6R-PbI2 (R-3m): theory against experiment

### Lattice constant c
| source | value | notes |
|---|---|---|
| lab | 20.937 Å | diffraction |
| r2SCAN+rVV10 | 21.32 Å | calculated |
| rev-vdW-DF2 | 21.29 Å | calculated |
| rVV10 | 21.11 Å | calculated |
| PBE+D3(BJ) | 21.16 Å | calculated |

### Volume
| source | value | notes |
|---|---|---|
| lab | 41.84 Å³/atom | diffraction |
| vdW-DF3-opt2 | 42.16 Å³/atom | calculated |
| PET-MAD-S 1.6+D3(BJ) (machine-learned potential) | 42.61 Å³/atom | calculated |
| GGA-PBE | 49.71 Å³/atom | calculated |
| rVV10 | 43.03 Å³/atom | calculated |
| vdW-DF-cx | 41.95 Å³/atom | calculated |
| PBE+D3(BJ) | 42.15 Å³/atom | calculated |
| PET-OMAD-S+D3(BJ) (machine-learned potential) | 37.81 Å³/atom | calculated |
| revPBE+D3(BJ) | 41.26 Å³/atom | calculated |
| r2SCAN+rVV10 | 42.59 Å³/atom | calculated |
| DFT-LDA | 39.38 Å³/atom | calculated |
| rev-vdW-DF2 | 42.76 Å³/atom | calculated |

### Lattice constant a
| source | value | notes |
|---|---|---|
| lab | 4.557 Å | diffraction |
| r2SCAN+rVV10 | 4.568 Å | calculated |
| PBE+D3(BJ) | 4.55 Å | calculated |
| rVV10 | 4.603 Å | calculated |
| rev-vdW-DF2 | 4.566 Å | calculated |